[r2SCAN] HgZn2SeTe2 (space group P3m1, no. 156), +3% biaxial strain in the (10-10) plane: minimum optical phonon frequency ω_min at the Γ point (imaginary modes negative) = 27.14 1/cm
[PW91] CsCl-type ruthenium monosilicide: DOS within ~0.2 eV of E_F = 0.132 states/eV per atom
[r²SCAN+rVV10] intermetallic Ni3Ga2Sn2 (space group Cm, no. 8): DOS within ~0.2 eV of E_F = 0.453 states/eV per atom
[PBE] Hf2WMoN4 (space group C2/m), at 3 GPa: calculated band-gap energy = 0.00 eV
[LDA] Ga2BP3 (space group Cc): ΔE_f = -0.33 eV/atom
[r2SCAN] hexagonal cadmium telluride (space group P6_3mc, no. 186), +1.5% uniaxial strain along [1-100]: energy difference ΔE with respect to the unstrained lattice = 0.835 meV per atom, longitudinal stress in uniaxial tension (+) or compression (−) = 0.590 GPa
[optB86b-vdW] barium cobalt zinc sulfide Ba2CoZnS4 (space group P4/mmm, no. 123) (remark: doubtful): largest single-site spin moment (m_max) = 1.256 μ_B
[PET-OMAD-S (machine-learned potential)] scandium niobium sulfide ScNbS3 (space group R-3, no. 148) (remark: without LO-TO splitting): highest optical phonon frequency at Γ = 370 1/cm
[HSE06@PBE] MgCd2ZnSe4 (space group Amm2), -2.4% uniaxial strain along [100]: calculated smallest direct gap = 1.897 eV
[PET-OMAD-S (machine-learned potential)] ordered In0.5Sc0.5N (space group I-42d, no. 122): bulk modulus K = 136 GPa
[PBEsol] KAgH2O2 (space group Pm, no. 6): ⟨d⟩ from the K site to its 8 NNs = 2.692 Å
[PBEsol] titanium monoantimonide (space group F-43m, no. 216): volume = 29.4 Å³/atom; vs experimental value: TiSb (P63/mmc): volume = 22.91 Å³/atom (diffraction)
[MS2] Co2PtSi6 (space group P-3m1) (remark: doubtful: it includes the strain energy of another functional's geometry): ΔE_f = -0.30 eV/atom
[PBE] tantalum(IV) sulfide, atomically thin sheet, +1.2% biaxial strain in its plane (remark: without LO-TO splitting): highest optical phonon frequency at Γ = 385 1/cm
[PBE] Pb2Zr2N3Br3 (space group Pmm2): ρ = 5.766 g/cm^3, average nearest-neighbor distance = 2.500 Å, cell length a = 4.500 Å, lattice parameter b = 13.51 Å, unit-cell parameter c = 4.163 Å, average distance from the Br site to the atoms in its nearest-neighbour shell = 3.363 Å
[PBEsol] SiN2O7 (space group P6_3/m, no. 176): volume = 9.7 Å³/atom